First-principles data

orthorhombic Al2AsGaP2 (space group Imm2, orthorhombic) by HSE06@PBE => computed smallest direct gap 2.258 eV
spinel CdCr2S4 (space group Fd-3m, cubic) by r²SCAN => largest spin moment on one atom 2.806 μB; vs experiment: ordered moment = 3 μB (normal cubic spinel, single crystal, for Cr, 2 K, SQUID magnetometry)
SrFe2HfO6 (space group R3) by MACE-MPA-0 (machine-learned potential) => bulk modulus 138 GPa
tetragonal MoNTi (space group I-4m2, tetragonal) by PET-MAD-S 1.6 (machine-learned potential) (remark: without LO-TO splitting) => highest zone-center phonon 709 cm⁻¹
InGa2AlAs4 (space group Cm), -1.5% uniaxial strain along [001] by TASK => electron effective mass 0.19 electron masses
zinc-blende ClCu (space group F-43m, cubic), -1% axial strain in the [001] direction by GFN1-xTB (tight binding) => lowest optical phonon at the zone centre (negative if imaginary) 216.1 cm⁻¹
tetragonal ordered In0.2Sc0.8N (space group I4/m, tetragonal) by PET-MAD-S 1.6 (machine-learned potential) => elastic constant C44 155.7 GPa
orthorhombic NbSi4Ti3 (space group Pmmm, orthorhombic) by PET-OMat-S (machine-learned potential) => volume 15.1 Å³ per atom